Simulation summary

Cr2O (P-3m1, No. 164) / MS2 (remark: not the ground state; doubtful) / volume 9.4 Å³ per atom
InPbTe (R-3m, No. 166) / vdW-DF2 / volume 44.1 Å³ per atom
TiNb5 (Cmmm, No. 65), under an applied pressure of 7.5 GPa / r2SCAN meta-GGA / volume 17.1 Å³ per atom
Li3SbS4 (P-43m, No. 215), biaxially strained by +1% in the (001) plane / r2SCAN+SOC / volume 21.8 Å³ per atom
L10 PtPd / PET-MAD-S 1.6 (machine-learned potential) / volume 15.1 Å³ per atom
VMo3 (Fm-3m, No. 225) / PET-OMat-S (machine-learned potential) / volume 15.1 Å³ per atom
In5GaP4As2 (P3m1) / r2SCAN+rVV10 / volume 25.4 Å³ per atom
ScNiRh2B2 (Cccm, No. 66) / r2SCAN meta-GGA / volume 11.9 Å³ per atom
TiSi3C4 (Pmm2), +0.5% biaxial strain in the (001) plane / r2SCAN+D3(BJ)-ATM / volume 11.0 Å³ per atom
Ti3IrGa5 (P-62m) / r2SCAN+SOC / volume 15.7 Å³ per atom
Co2Al3Si (Pn-3m, No. 224) / r2SCAN meta-GGA / volume 14.1 Å³ per atom
RhB (I4/mmm, No. 139) / HSE06 hybrid DFT / volume 11.6 Å³ per atom
Mn3MoRu2 (P4/mmm, No. 123) / DFT (PBEsol) (remark: doubtful) / volume 12.9 Å³ per atom
KAsF6 (R-3), -1.5% uniaxial strain along [0001] / r2SCAN meta-GGA / volume 13.7 Å³ per atom [expt.: unstrained KAsF6 (R-3): volume 14.17 Å³/atom (291 K, diffraction)]
ordered Sn0.0625Ge0.75Si0.1875 (P3m1, No. 156) / SCAN / volume 23.0 Å³ per atom
Hf2In2N (R-3m, No. 166), under an applied pressure of 8 GPa / HSE12 / volume 17.6 Å³ per atom
ordered In0.5Ga0.5As0.75Sb0.25 (P3m1, No. 156), +1.6% [1-100] uniaxial strain / GFN1-xTB (tight binding) / volume 26.7 Å³ per atom
ordered Sr0.5Ca0.5Br (R-3m, No. 166), -1.5% [1-100] uniaxial strain / PET-OMat-S (machine-learned potential) / volume 42.4 Å³ per atom
Ga5Al2SbAs6 (R3m), +1% uniaxial strain along [11-20] / r2SCAN meta-GGA / volume 23.8 Å³ per atom
NaTlSe2 (P-6m2, No. 187) / ωB97X / volume 31.6 Å³ per atom
ordered Mg0.25Cd0.25Zn0.5Se0.5S0.5 (C2, No. 5), biaxially strained by -1.5% in the (001) plane / DFT (PBEsol) / volume 22.6 Å³ per atom
NaHClF (Pmn21) / SevenNet-l3i5 (machine-learned potential) / volume 16.7 Å³ per atom
Cs4BeP2 (R-3m, No. 166) / r2SCAN+D3(BJ)-ATM / volume 40.0 Å³ per atom
Ca2LaTaO6 (R-3, No. 148), under an applied pressure of 10 GPa / r2SCAN meta-GGA / volume 13.5 Å³ per atom